* yttrium vanadate [P4/nbm]: RS-DDH theoretical minimum direct band gap 3.996 eV; vs experiment: YVO4 (I41/amd): optical gap = 3.78 eV (at an unstated temperature, by optical absorption, on a single crystal)
* ZrTa2W [P4/mmm]: PET-OMat-S (machine-learned potential) ΔHf 0.04 eV atom⁻¹
* Na₂AgAs [Cmcm], on the lattice of Na2AgSb: DSH theoretical minimum direct band gap 1.472 eV
* Ga3GeCN3 [Pm], at 3 GPa: r2SCAN maximum first-shell bond length around nitrogen 1.970 Å, ΔV/V0 -1.494 %
* Ba₂HgO₂Br₂ [C2/m], +2.4% uniaxial strain along [001]: PBEsol mean atomic volume 25.9 Å³ per atom
* ZrRhSb [F-43m]: PET-OMat-S+D3(BJ) (machine-learned potential) ΔHf -1.00 eV atom⁻¹
* ordered GaP₀.₂₅As₀.₅Sb₀.₂₅ [R3m]: MACE-MPA-0 (machine-learned potential) minimum optical phonon frequency ω_min at the Γ point (imaginary modes negative) 41.91 cm-1
* CaMg₅Se₆ [Cm]: r²SCANh theoretical bandgap energy 3.82 eV
* SrCa₂LaNi [P4/mmm]: MS-B86bl density of states within about 0.2 eV of the Fermi energy 0.766 states/eV per atom
* Cu₃Te₂ [R32], on the lattice of Pd3Te2: r2SCAN average nearest-neighbor distance 2.699 Å, ⟨dNN⟩ (Cu site, 8-fold coordination) 2.779 Å
* RuSi [Cmcm]: optB88-vdW mean atomic volume 15.0 Å³ per atom
* ScAgS₂ [C2]: TASK harmonic average of the effective mass of holes over crystal directions 0.640 m_e